First-principles data

| Compound | Space group | System | Theory | Remark | Result | measured |
|---|---|---|---|---|---|---|
| Be₂Ge₂PBi₃ | C2 | - | GGA-PBEsol | - | density of states N(E) averaged over approximately E_F ± 0.4 eV 0.109 states/eV per atom; maximum zone-centre phonon frequency ω_max of the modelled cell 586.0 cm-1 | - |
| SrRhGe₂Si | I4mm | - | N12 | - | density of states N(E) averaged over approximately E_F ± 0.2 eV 0.358 states/eV per atom | - |
| YScSn2 | Amm2 | - | r²SCAN | - | formation energy -0.75 eV/atom | - |
| CuAl₃Sb₂Te₂ | P-4m2 | - | HSE06 | - | V/N 28.5 Å³ per atom | - |
| Ba₂Al₇Sn | P-4m2 | - | r2SCAN+SOC | - | formation energy -0.29 eV/atom | - |
| FrLiHgS₂ | I-4m2 | [110]–[001] shear strain: +1.5% | HSE06 | - | computed bandgap 2.06 eV | - |
| TaNbAs₄ | Cm | - | GAM | without LO-TO splitting | top zone-centre optical mode 277 cm-1 | - |
| A15 V₃Sn | Pm-3n | (001) in-plane biaxial strain of +0.5% | r²SCAN | - | V/N 15.1 Å³ per atom | unstrained V3Sn (Pm-3n): volume 15.23 Å³/atom (diffraction) |
| ScNbCr4 | F-43m | - | MS-B86bl | - | density of states N(E) averaged over approximately E_F ± 0.2 eV 0.559 states/eV per atom | - |
| K4H2ClBr | P2/m | +1.5% biaxial strain in the (001) plane | r²SCAN | without LO-TO splitting | top zone-centre optical mode 600 cm-1 | - |
| Sc2AsO2 | I4/mmm | - | LDA | - | V/N 14.3 Å³ per atom | - |
| Sc₃CSn | Pm-3m | - | GGA-PBEsol | - | maximum zone-centre phonon frequency ω_max of the modelled cell 533.0 cm-1; Poisson's ratio (Hill) 0.184; aggregate compressional wave velocity V_P 6.801 km s⁻¹; speed of sound (shear waves, polycrystal) 4.233 km s⁻¹; Debye temperature Θ_D from the average sound velocity 529.7 K | - |
| Ti₄V₂C₃ | P31m | - | r²SCAN | - | V/N 12.3 Å³ per atom | - |
| Al₄P₂AsSb | P3m1 | - | r²SCAN | - | electron effective mass 0.36 m0 | - |
| Pb₄SnSe₅ | C2/m | - | mBJ | - | computed min. direct gap 0.690 eV | - |
| NbPdAl | P6₃/mmc | - | rSCAN | - | V/N 15.7 Å³ per atom | - |
| Al7P3As3Sb | R3m | - | r²SCAN | - | V/N 22.7 Å³ per atom | - |
| Rb₂SrCd₂S₄ | C2/m | (001) in-plane biaxial strain of -2% | r²SCAN | - | strain-induced change in total energy 5.018 meV/atom; mean in-plane normal stress in the tension-positive convention -1.429 GPa | - |
| Ba₃La | Pmm2 | - | PET-OMAD-S (machine-learned potential) | - | formation energy 0.22 eV/atom | - |
| Nb₂Os | P-3m1 | - | GGA-PBEsol | - | B_0 258 GPa | - |
| Mg₃Hf₄Zr₂ | P-1 | under an applied pressure of 2 GPa | r²SCAN | - | min. optical phonon freq. at Γ (imag. as negative) 81.75 cm-1 | - |
| Ni₄TiGe₃ | Im-3m | - | PBEsol+DMFT | - | highest long-lived on-site d-electron moment in the paramagnetic (PM) phase 0.275 Bohr magnetons; largest instantaneous d-shell magnetic moment 1.626 Bohr magnetons; QP mass enhancement 1.277 | - |
| LaCo₂Si | R-3m | - | GGA-PBEsol | - | V/N 16.8 Å³ per atom | - |
| Lu₂RuNi₃ | R-3m | (10-10) in-plane biaxial strain of -2.4% | r²SCAN | without LO-TO splitting | top zone-centre optical mode 306 cm-1 | - |